Calculated properties

1. rutile-type SiO2, H_{i}^0, 24-atom supercell: GGA-PBE calculated largest eigenvalue gap in the neighborhood of the Fermi level 5.628 eV, calculated E_gap (HOMO-LUMO) 0.000 eV [measured: undoped SiO2 (P42/mnm): optical gap = 8.75 eV (single crystal, 290 K, optical absorption threshold)]
2. TiMoSi2 (Pmn21, No. 31): GGA-PBEsol DOS within ~0.2 eV of E_F 0.513 states/eV per atom